[TM] CdIn2GeO6 (space group #148): mean atomic volume = 12.2 Å^3/atom
[PBEsol] Hg3ZnSTe3 (space group #160): mean atomic volume = 30.4 Å^3/atom
[PBEsol+D3(BJ)] BiTeF (space group #156) (remark: doubtful: it relaxed to a cell whose proportions differ from the given one's by over 8%): mean atomic volume = 22.4 Å^3/atom
[PET-OMAD-S (machine-learned potential)] LaRu2Ga2 (space group I4/mmm) (remark: doubtful: it relaxed to a cell whose proportions differ from the given one's by over 8%): mean atomic volume = 18.3 Å^3/atom
[BEEF-vdW] FeSn (iron monostannide) (space group #65): mean atomic volume = 18.4 Å^3/atom [experiment: FeSn (P6/mmm): volume = 18.15 Å³/atom (diffraction)]
[MACE-MPA-0 (machine-learned potential)] Ba4Sc4AsP3 (space group #107): mean atomic volume = 32.6 Å^3/atom
[PET-OMat-S (machine-learned potential)] LaCoCu2 (space group #160): mean atomic volume = 18.2 Å^3/atom
[HSE06] LaNi2Al3 (space group #191): mean atomic volume = 16.8 Å^3/atom [experiment: LaNi2Al3 (Cmcm): volume = 17.06 Å³/atom (diffraction)]